r²SCAN predicts that trigonal WHfSi2C4 (space group P3m1) (P3m1 ordering, 10% unlike pairs) has a calculated energy gap of 0.00 eV.
HSE predicts that orthorhombic NiPt2Hf3Si3 (space group Imm2) has a calculated energy gap of 1.20 eV.
SCAN gives Y6AsP4Bi (space group C2/m) (+1.6% uniaxial strain along [001]) a calculated energy gap of 0.00 eV.
HISS+SOC gives rhombohedral In2PtGeO6 (space group R3) (+1.2% [0001] uniaxial strain) (remark: doubtful: the cell isn't fully relaxed) a calculated energy gap of 1.25 eV.
M06-SX gives rhombohedral NbAg3S3Se (space group R3m) a calculated energy gap of 2.77 eV.
LDA gives monoclinic Mo2V7 (space group C2/m) (under 6 GPa pressure) a calculated energy gap of 0.00 eV.
HSE gives orthorhombic carbon ditelluride (CTe2) (space group Pbcn) a calculated energy gap of 1.29 eV.
Experimentally, C8H6Cl2N2 (Pca21) has an optical gap of 3.8 eV (single crystal, along b, 294 K, polarized transmittance). DD-r2SCANH predicts that C8H6Cl2N2 (space group Pca21) has a calculated energy gap of 5.41 eV.
r²SCAN predicts that monoclinic NbHfSeTe3 (space group Pm) has a calculated energy gap of 0.00 eV.
In the lab, unstrained PbO (orthorhombic, Pbcm) shows a band gap of 2.7 eV (indirect). AK13 gives β-PbO (space group Pbcm) (+2% uniaxial strain along [010]) a calculated energy gap of 3.04 eV.
PBEsol+SOC predicts that rhombohedral Co3CrSc2 (space group R-3m) has a calculated energy gap of 0.00 eV.
In experiments on NiMoO4 (P2/c), the band gap is 1.7 eV (polycrystal, 295 K, optical reflectance edge). r²SCAN gives wolframite-type nickel molybdate a calculated energy gap of 1.30 eV.
HSE gives tetragonal NiCu5Cr2 (space group I4/mmm) a calculated energy gap of 0.00 eV.
Experiment gives SiO2 (P3121) a band gap of 8.6 eV (XPS valence edge plus core-level electron energy loss onset). HSE06@PBE gives alpha-quartz SiO2 (space group P3121) a calculated energy gap of 7.80 eV.
rev-vdW-DF2 gives NaSnBr3 (space group P1) (Cm order with 57% unlike pairs) a calculated energy gap of 1.84 eV.
HSE gives hexagonal AuSrAs (space group P-6m2) ((0001) biaxial strain, ε = -1.2%) a calculated energy gap of 0.00 eV.